Simulation summary

MnTiCl₆ (space group R3̄) by HSE06 → mean atomic volume 23.2 A^3/atom
NaCdF₃ (space group Pm3̄m) by PET-MAD-S 1.6+D3(BJ) (machine-learned potential) → mean atomic volume 16.2 A^3/atom
CsNa₂Bi (space group Fm3̄m) by MACE-MPA-0 (machine-learned potential) → mean atomic volume 35.4 A^3/atom
Hf₂TaTiCr₈ (space group P4̄m2) by HSE06 → mean atomic volume 13.8 A^3/atom
Ru₃Al₂Si (space group Cmmm), ε_biax = +4.5% in the (100) plane by PBEsol → mean atomic volume 13.6 A^3/atom
La2TbAg (space group P4/mmm) by PBEsol → mean atomic volume 29.0 A^3/atom
V5Tl (space group Cmmm) by PET-MAD-S 1.6 (machine-learned potential) → mean atomic volume 14.8 A^3/atom
CsPbBr3 (space group P4/mbm), -3% uniaxial strain along [100] by PET-MAD-S 1.6 (machine-learned potential) → mean atomic volume 40.3 A^3/atom [measured: unstrained CsPbBr3 (Pnma): volume = 39.83 Å³/atom (diffraction)]
Mg₅Zr₃ (space group I4/mmm), ε_biax = -4.5% in the (001) plane by PBEsol → mean atomic volume 20.6 A^3/atom
C₄H₁₀N₁₂O₈ (space group C2/c), under an applied pressure of 1.5 GPa by rVV10 → mean atomic volume 9.2 A^3/atom [measured: C4H10N12O8 (C2/c) at ambient pressure: volume = 10.27 Å³/atom (296 K, diffraction)]
BaMg₂Si₂O₇ (space group C2/c), uniaxial strain ε = -2% along [100] by PET-OMAD-S (machine-learned potential) → mean atomic volume 13.0 A^3/atom [measured: unstrained BaMg2Si2O7 (C2/c): volume = 13.19 Å³/atom (diffraction)]
ZrTi₂VC₄ (space group C2/m), ε_biax = -3.6% in the (001) plane by LDA → mean atomic volume 9.7 A^3/atom
LaCuGa3 (space group I4mm), +1% uniaxial strain along [110] by r2SCAN → mean atomic volume 19.2 A^3/atom [measured: unstrained LaCuGa3 (I4mm): volume = 19.17 Å³/atom (293 K, diffraction)]
Fe3AlInSi3 (space group P-1), -2% biaxial strain in the (001) plane by r2SCAN → mean atomic volume 12.5 A^3/atom
Fe₉Mo₃Co₂ (space group Amm2), under an applied pressure of 5 GPa by r2SCAN (remark: doubtful) → mean atomic volume 12.1 A^3/atom
C₆H₈In₂O₄ (space group P1̄) by SevenNet-l3i5+D3(BJ) (machine-learned potential) → mean atomic volume 10.7 A^3/atom
Ag₂CdGeSe₃Te (space group Cm), uniaxial strain ε = +0.5% along [100] by PBEsol → mean atomic volume 27.0 A^3/atom
C₁₄H₁₄N₄Se₄ (space group P1̄) by r2SCAN+D3(BJ) → mean atomic volume 11.5 A^3/atom
Co₂PtNiSi₂ (space group P4̄m2) by HSE06 → mean atomic volume 12.6 A^3/atom
PbCd₄Se₅ (space group R3m) by r2SCAN → mean atomic volume 30.8 A^3/atom
Cd₃Zn₄SSe₆ (space group Cm), uniaxial strain ε = -0.75% along [010] by r2SCAN → mean atomic volume 24.6 A^3/atom
Cl (space group Pbca), at 2 GPa by r2SCAN+D3(BJ) → mean atomic volume 23.7 A^3/atom [measured: Cl (Cmce) at ambient pressure: volume = 29.12 Å³/atom (160 K, diffraction)]
Ti₅CrMn₆ (space group Immm), uniaxial strain ε = +1.5% along [010] by PBEsol → mean atomic volume 12.4 A^3/atom
Ti₂Fe₂Ir₂SnAl (space group P4̄m2), uniaxial strain ε = -3% along [110] by r2SCAN → mean atomic volume 14.0 A^3/atom
La2S2Te (space group P-3m1) by r2SCANh → mean atomic volume 30.4 A^3/atom
Ti₄CuNi (space group P4/mmm), under an applied pressure of 8 GPa by HISS → mean atomic volume 14.1 A^3/atom
Y₃SiN (space group Pm3̄m) by PBEsol → mean atomic volume 20.0 A^3/atom
Sc₄C₃P (space group R3̄m) by r2SCAN+SOC → mean atomic volume 14.2 A^3/atom
Ca₄ZnSn₂ (space group R3̄m) by PBEsol → mean atomic volume 29.6 A^3/atom
MgRh₆Pt (space group C2/m), under an applied pressure of 2.5 GPa by r2SCAN → mean atomic volume 14.0 A^3/atom
SnGe₁₂Si₃ (space group Pm) by PBEsol → mean atomic volume 23.0 A^3/atom
Sn₃Pb₂Si₃ (space group P3m1) by AM05 → mean atomic volume 30.3 A^3/atom